Calculated properties

When HfNiBi (space group Pmma) is calculated with r2SCAN, the computed energy band gap is 0.00 eV. When orthorhombic BeLi3O5P (space group Pna2_1, No. 33) is calculated with r2SCAN, the total magnetic moment per atom is 0.00 μB per atom. When BNO4 (space group P3121) is calculated with HSE06, the computed direct gap Eg^dir is 8.19 eV, the density is 3.29 g/cc and the energy relative to competing phases is 532 meV atom⁻¹. When KO3P (monoclinic, P21/c) is measured, the formation enthalpy is -1246 kJ/mol. We ran PBE on orthorhombic KO3P (space group Pnma, No. 62) and found that its formation energy is -2.25 eV/atom. We ran r2SCAN on HgReF6 (space group P4/m) and found that its density is 5.75 g/cc, its energy relative to competing phases is 121 meV atom⁻¹ and its cohesive energy is 3.63 eV/atom. When ZrO2 (tetragonal, P42/nmc) is measured, the smallest direct gap is 5.87 eV (film, nanostructure, 5 nm layers in Al2O3 nanolaminate, Al2O3 absorption subtracted, optical transmission and reflection). When ZrO2 (space group P42/nmc) is calculated with HSE06, the computed direct gap Eg^dir is 5.80 eV. When Ba2BeF6 (space group P-3m1) is calculated with HSE06, the computed energy band gap is 9.55 eV. We ran r²SCAN+rVV10 on Zr2IBr3 (space group R3) and found that its average volume per atom is 29.6 Å^3/atom. We ran r2SCAN on tetragonal BCCeNi (space group P4/nmm, No. 129) (remark: the magnetic order is undecided) and found that its highest magnetic moment on any atom is 0.20 Bohr magnetons, its μ_0M_s is 0.08 T, its magnitude of the spin polarization at the Fermi level is 43 % and its lowest energy among non-FM spin configurations, referenced to FM is 1 meV per magnetic atom. When NiAsSe (space group P213) is calculated with r2SCAN, the shear elastic modulus is 61 GPa and the modulus of elasticity is 155 GPa. When TiAlGe (space group Cmcm) (no spin) is calculated with r2SCAN, the formation energy is -0.45 eV/atom. We ran r2SCAN on hexagonal Co2GeZr (space group P6_3/mmc, No. 194) and found that its density is 8.07 g/cc, its energy relative to competing phases is 132 meV atom⁻¹, its cohesive energy is 5.14 eV/atom and its total density of states (TDOS) at EF is 0.64 per eV per atom. We ran r²SCAN+U on hexagonal Cl3NbTl (space group P-6, No. 174) and found that its computed energy band gap is 1.46 eV. In the lab, PZr (Fm-3m) shows a volume of 18.30 Å³/atom (diffraction). We ran r2SCAN on rock-salt PZr (non-spin-polarized) and found that its average volume per atom is 18.5 Å^3/atom. We ran r2SCAN on cubic Au3Lu4Os (space group Im-3m, No. 229) (non-spin-polarized) and found that its density is 14.94 g/cc, its cohesive energy is 5.19 eV/atom and its total density of states (TDOS) at EF is 0.58 per eV per atom. When tetragonal CaF6Ge (space group P4_2/mcm, No. 132) is calculated with r2SCAN, the formation energy is -3.27 eV/atom. Experimentally, Sr2RhH5 (fluorite-type metal lattice, Fm-3m) has a density of 4.2 g/cm³. When Sr2RhH5 (space group Pmn21) is calculated with r²SCAN+rVV10, the density is 4.32 g/cc, the energy relative to competing phases is -7 meV atom⁻¹ and the cohesive energy is 3.34 eV/atom. We ran HSE06 on orthorhombic GaLaO3 and found that its formation energy is -2.80 eV/atom. When LuGa(BO3)2 (space group R-3) is calculated with PBE, the average volume per atom is 10.2 Å^3/atom. We ran HSE06 on LiAlS2 (space group Pmc21) and found that its computed direct gap Eg^dir is 4.43 eV, its density is 2.06 g/cc and its energy relative to competing phases is 11 meV atom⁻¹. When orthorhombic CuLi3O2 (space group Ibam, No. 72) is calculated with r²SCANh, the formation energy is -1.64 eV/atom. We ran r²SCAN+rVV10 on Na2Bi2Fe3F17 (space group P-1) and found that its formation energy is -2.68 eV/atom. When hexagonal ordered ZrI1.5Br1.5 (space group P-62m, No. 189) (non-spin-polarized) is calculated with HSEsol, the computed energy band gap is 1.04 eV. We ran r2SCAN on NaLiSr2F6 (space group P21/c) and found that its density is 4.02 g/cc, its energy relative to competing phases is 55 meV atom⁻¹ and its cohesive energy is 4.87 eV/atom.